Simulation summary

* BiTeI in P3m1: DFT-r2SCAN lattice parameter c 7.259 Å; vs measured: a = 4.339, c = 6.854 Å (hexagonal layered polar ambient-pressure phase, x-ray diffraction)